First-principles data

Within BEEF-vdW, CdSnP2 chalcopyrite is found to have a calculated widest gap in the density of states around EF of 0.268 eV and a calculated HOMO-LUMO energy gap ΔEHL of 0.268 eV. Experiment gives it a band gap of 1.17 eV.
The (100) surface of MnCoNi2 (I4/mmm) (3.5 Å film) was studied in N12, where its density of states within about 0.2 eV of the Fermi energy equals 1.244 states/eV per atom, its near-EF spin polarization equals -66.91 % and its largest atomic spin magnetic moment equals 3.736 μB.
A film with its surfaces parallel to the (100) planes of Fr4OCl2 (approximately 14 Å thick, indexed in the unit cell of the ordered structure) was studied in HISS+SOC, where its EA equals 1.32 eV.
Within r2SCAN meta-GGA, Ag5InSn2 (I4/mmm) is found to have a density of states within about 0.4 eV of the Fermi energy of 0.302 states/eV per atom.
Within HSE06 hybrid DFT, the (10-10) face of BaSr (P-3m1) (14.7 Å slab) is found to have a vacuum work function of 2.37 eV.
Within rMS-RPBEl, a two-dimensional crystal of MnS2 (R-3m) (layer count 2) is found to have a vacuum work function of 5.46 eV.
Within mBEEF, a neutral Ga-on-Ag antisite in AgGa3Al (P63mc) (40-atom cell) (remark: doubtful) is found to have a density of states within about 0.4 eV of the Fermi energy of 0.323 states/eV per atom.
Li2HfCl6 (R-3) was studied in DFT (PBEsol), where its calculated lowest direct bandgap equals 4.254 eV.
Within MACE-MPA-0 (machine-learned potential), Pd6SiSb2 (P-62m) is found to have a C44 of 35.03 GPa, a Hill-averaged Poisson ratio of 0.389, a polycrystalline longitudinal sound velocity of 4.165 km/s, a transverse wave speed cT in a polycrystalline solid of 1.778 km/s and a Debye characteristic temperature from elastic data of 234.8 K.
Within r²SCAN+rVV10, L12 VPd3 is found to have a density of states within about 0.2 eV of the Fermi energy of 0.924 states/eV per atom, a ⟨vF⟩ of 2.609 10⁵ m/s, a near-EF spin polarization of 72.10 % and a largest atomic spin magnetic moment of 1.619 μB.
The (001) face of YAgSe2 (P212121) (13.6 Å slab) was studied in HSE06 hybrid DFT, where its IP equals 6.45 eV.
Within DD-RSH-CAM, Cu_{Ga} in hexagonal InGaO3 (1/6 substitution) is found to have a calculated HOMO-LUMO energy gap ΔEHL of 3.776 eV.
Within WC, the (100) face of Sr2Sb (I4/mmm) (7.4 Å slab) is found to have a vacuum work function of 1.63 eV.
Within DFT (PBEsol), Cd_{In} (site 2 of 3) in Sr2RhPd3In4 (C222) (1/12 substitution) is found to have a density of states within about 0.4 eV of the Fermi energy of 0.510 states/eV per atom.
Within rev-vdW-DF2, Pt substituting for Ni in SrNi2Zn3 (P6/mmm) (1 in 12) (remark: doubtful: it includes the strain energy of another functional's geometry) is found to have a ΔE_sub of -1.01 eV.
The (001) face of Cr2Pd6Ni (Fmmm) (11.6 Å slab) was studied in r2SCAN meta-GGA (remark: not the ground state; doubtful), where its vacuum work function equals 4.73 eV.
Within OFR2, Cs2CeCl6 (P-3m1) is found to have a volume per atom of 31.2 Å3/atom. Measurements on it find a volume of 32.48 Å³/atom (diffraction).
BaYAu2 (P4/mmm) was studied in MS1, where its density of states within about 0.4 eV of the Fermi energy equals 0.732 states/eV per atom.
Co2Ag2Cu (C2/m) was studied in r2SCAN meta-GGA, where its volume per atom equals 13.8 Å3/atom.
Within r²SCAN+D3(BJ)-ATM+SOC, Re2SSe3 (P-1) (remark: doubtful: it includes the strain energy of another functional's geometry) is found to have an E_form of -0.52 eV per atom.
The (100) face of Ni3Cu4 (C2/m) (5.4 Å slab) was studied in r2SCAN meta-GGA, where its average nearest-neighbour interatomic distance equals 2.357 Å, its film thickness t from the outermost nuclear positions equals 4.468 Å and its minimum nearest-neighbour distance equals 2.268 Å.
A film with its surfaces parallel to the (101) planes of Sc5Cu4Al (approx. thickness: 13 Å, orientation: {510} (parent cubic basis), substitution: Au for outermost Cu) was studied in HSE06 hybrid DFT, where its net spin moment equals 0.03 μ_B/atom.
The (11-20) face of CdInSbS (R3m) (8.8 Å slab) was studied in DFT-LDA, where its IP equals 5.33 eV.
Within HSE06 hybrid DFT, the (100) face of CaNiAgGe (P4/nmm) (5.9 Å slab) (remark: doubtful: it includes the strain energy of another functional's geometry) is found to have a surface energy σ of 0.74 J m⁻².